Q: What does r2SCAN+rVV10 give for Na3Sc3Zr2Se10 (Cm)?
A: The mean atomic volume is 25.4 Å^3/atom.

Q: What does r2SCAN give for CsAuUNTe (P4/nmm)?
A: The mean atomic volume is 26.9 Å^3/atom.

Q: What does r2SCAN give for cesium trichlorochromate(II) (C2/c)?
A: The mean atomic volume is 28.5 Å^3/atom.
In experiments on CsCrCl3 (P63mc), the volume is 28.38 Å³/atom (diffraction).

Task: estimate the PBE result for TaMo2B3 (Cmcm).
Answer: mean atomic volume 10.7 Å^3/atom

Task: estimate the r2SCAN+D4 result for MoNICl2 (P-1).
Answer: mean atomic volume 27.4 Å^3/atom

Task: estimate the r2SCAN result for NiCrBO4 (Pnma).
Answer: mean atomic volume 8.9 Å^3/atom

Task: estimate the r2SCAN result for TlC4N3 (P-1).
Answer: mean atomic volume 18.9 Å^3/atom

Task: estimate the r2SCAN+rVV10 result for HgPt2I6 (P-1).
Answer: mean atomic volume 35.1 Å^3/atom

Q: What does r2SCAN+U give for CsLi2FeF6 (I4mm)?
A: The mean atomic volume is 14.8 Å^3/atom.

Q: What does PBE give for PbTiB2O6 (Pmn21)?
A: The mean atomic volume is 12.8 Å^3/atom.

Task: estimate the PBE result for Y2Hf4O11 (P1).
Answer: mean atomic volume 12.4 Å^3/atom

Task: estimate the r2SCAN+rVV10 result for NaNiF4 (P21/c).
Answer: mean atomic volume 11.6 Å^3/atom

Task: estimate the r2SCAN+D3 result for KHg5Cl11 (C2/m).
Answer: mean atomic volume 27.1 Å^3/atom

Q: What does r2SCAN+rVV10 give for Li3ZnInGe2 (R3m)?
A: The mean atomic volume is 16.9 Å^3/atom.

Q: What does HSEsol give for Cs2NaAgCl6 (I4/mmm)?
A: The mean atomic volume is 29.0 Å^3/atom.

Q: What does r2SCAN give for Zn2SiTe4 (I-4)?
A: The mean atomic volume is 29.7 Å^3/atom.

Q: What does HSEsol give for CsTl2F3 (Cmcm)?
A: The mean atomic volume is 26.1 Å^3/atom.

Task: estimate the r2SCAN+U+rVV10 result for Mn4SiO4(TeO3)Br2 (P21/m).
Answer: mean atomic volume 15.2 Å^3/atom
As measured, it has a volume of 15.41 Å³/atom (293 K, diffraction).

Task: estimate the optB86b-vdW result for ordered Cs0.5Li0.5Cl (P4/nmm).
Answer: mean atomic volume 27.7 Å^3/atom

Task: estimate the HSEsol result for Li2ZnSiSe4 (Pc).
Answer: mean atomic volume 22.3 Å^3/atom

Task: estimate the r2SCAN result for CoICl (Pna21).
Answer: mean atomic volume 33.0 Å^3/atom

Task: estimate the r2SCAN result for K3CoAs2 (C2/m).
Answer: mean atomic volume 30.3 Å^3/atom

Q: What does r2SCAN give for WPt3Zn (Imm2) (no spin)?
A: The mean atomic volume is 15.0 Å^3/atom.

Q: What does PBE give for TlFeBr3 (Amm2)?
A: The mean atomic volume is 30.4 Å^3/atom.